RhSn2 (#62) was studied in DFT (LDA), where its electronic density of states near the Fermi level (within about 0.4 eV) equals 0.489 states/eV per atom.
β-tin Si (#141) was studied in DFT (PBEsol), where its electronic density of states near the Fermi level (within about 0.4 eV) equals 0.354 states/eV per atom and its total energy with respect to the P6/mmm structure equals -5.29 meV atom⁻¹.
Ba2CoAuN2 (Pmmm) was studied in DFT (r2SCAN), where its electronic density of states near the Fermi level (within about 0.4 eV) equals 0.338 states/eV per atom and its highest spin magnetic moment among all atomic sites equals 1.547 μ_B.
Within DFT (r2SCAN), ScIn2Se4 (#74) is found to have an electronic density of states near the Fermi level (within about 0.4 eV) of 0.403 states/eV per atom.
Ir2Sn (#62) was studied in r2SCAN+SOC, where its electronic density of states near the Fermi level (within about 0.4 eV) equals 0.526 states/eV per atom.
Within DFT (r2SCAN), TaCoIr (#47) is found to have an electronic density of states near the Fermi level (within about 0.4 eV) of 0.566 states/eV per atom.
Within DFT (PBEsol), Zr3Ni4Ge2Si2 (#71) ((010)-plane biaxial strain: +2%) is found to have an electronic density of states near the Fermi level (within about 0.4 eV) of 0.426 states/eV per atom, an energy relative to the unstrained structure of 11.89 meV atom⁻¹ and a mean in-plane stress σ_∥ (positive = tensile) of 6.301 GPa.
Within DFT (r2SCAN), CoNi2Ag3Al6 (#6) is found to have an electronic density of states near the Fermi level (within about 0.4 eV) of 0.265 states/eV per atom, a spin polarization ratio near the Fermi energy of -7.13 % and a highest spin magnetic moment among all atomic sites of 0.854 μ_B.
Within PBEsol+SOC, La6GdSe8 (#225) is found to have an electronic density of states near the Fermi level (within about 0.4 eV) of 0.751 states/eV per atom, a highest spin magnetic moment among all atomic sites of 6.632 μ_B and a maximum absolute m_orb over all atomic sites of 0.311 μ_B.
Within DFT (r2SCAN), Ca2LaAg2Ga7 (#166) is found to have an electronic density of states near the Fermi level (within about 0.4 eV) of 0.351 states/eV per atom.
Mg4Zr4NiPd7 (#8) was studied in DFT (PBEsol), where its electronic density of states near the Fermi level (within about 0.4 eV) equals 0.636 states/eV per atom.
Within DFT (PBEsol), tetragonal spinel ZnV2O4 (at 2 GPa) is found to have an electronic density of states near the Fermi level (within about 0.4 eV) of 0.611 states/eV per atom and a highest spin magnetic moment among all atomic sites of 1.523 μ_B. Measurements on ZnV2O4 (I41/amd) at ambient pressure find an ordered moment of 0.65 μB (for V, 1.8 K, neutron powder diffraction).
Within rev-vdW-DF2, HfZrCu2Ga2 (P-6m2) (P-6m2 order with 50% unlike pairs) is found to have an electronic density of states near the Fermi level (within about 0.4 eV) of 0.658 states/eV per atom.
ZnRhF6 (#147) was studied in DFT (LDA), where its electronic density of states near the Fermi level (within about 0.4 eV) equals 0.732 states/eV per atom, its spin polarization ratio near the Fermi energy equals -32.19 % and its highest spin magnetic moment among all atomic sites equals 0.509 μ_B.
HfSn3S6Te2 (#156) was studied in r2SCAN-L, where its electronic density of states near the Fermi level (within about 0.4 eV) equals 0.187 states/eV per atom.
L12 FePd3 (Pm-3m) (spins ferromagnetic) was studied in MS1, where its electronic density of states near the Fermi level (within about 0.4 eV) equals 0.761 states/eV per atom, its spin polarization ratio near the Fermi energy equals -45.32 % and its highest spin magnetic moment among all atomic sites equals 3.460 μ_B. Experimentally, FePd3 (ordered AuCu3 type, Pm-3m) has an ordered moment of 2.73 μB (for Fe).
CoAu2SnIn (#156) (spin polarisation off) was studied in DFT (LDA), where its electronic density of states near the Fermi level (within about 0.4 eV) equals 0.773 states/eV per atom.
Within MS-PBEl, RhCoRu2Ni2 (#8) (at 16 GPa) is found to have an electronic density of states near the Fermi level (within about 0.4 eV) of 1.148 states/eV per atom, a spin polarization ratio near the Fermi energy of -3.10 % and a highest spin magnetic moment among all atomic sites of 1.610 μ_B.
Within DFT (LDA), AgFe2SbTe4 (#39) is found to have an electronic density of states near the Fermi level (within about 0.4 eV) of 0.860 states/eV per atom, a spin polarization ratio near the Fermi energy of 5.10 % and a highest spin magnetic moment among all atomic sites of 2.459 μ_B.
Within rev-vdW-DF2, MoPt3S8 (C2/m) is found to have an electronic density of states near the Fermi level (within about 0.4 eV) of 0.337 states/eV per atom.
VMo2O8 (#164) was studied in v2-sregTM, where its electronic density of states near the Fermi level (within about 0.4 eV) equals 0.212 states/eV per atom, its spin polarization ratio near the Fermi energy equals 94.29 % and its highest spin magnetic moment among all atomic sites equals 0.845 μ_B.
FeCo4Ni8 (#12) (at 2 GPa) was studied in HSE12, where its electronic density of states near the Fermi level (within about 0.4 eV) equals 0.286 states/eV per atom, its spin polarization ratio near the Fermi energy equals -32.95 % and its highest spin magnetic moment among all atomic sites equals 3.382 μ_B.
NbMo3Se7Te (#156) was studied in DFT (r2SCAN), where its electronic density of states near the Fermi level (within about 0.4 eV) equals 0.248 states/eV per atom.
Within DFT (r2SCAN), Fe13Ge3 (#221) ([111] axis strained uniaxially by -3%) is found to have an electronic density of states near the Fermi level (within about 0.4 eV) of 0.658 states/eV per atom, a spin polarization ratio near the Fermi energy of -40.27 % and a highest spin magnetic moment among all atomic sites of 2.727 μ_B.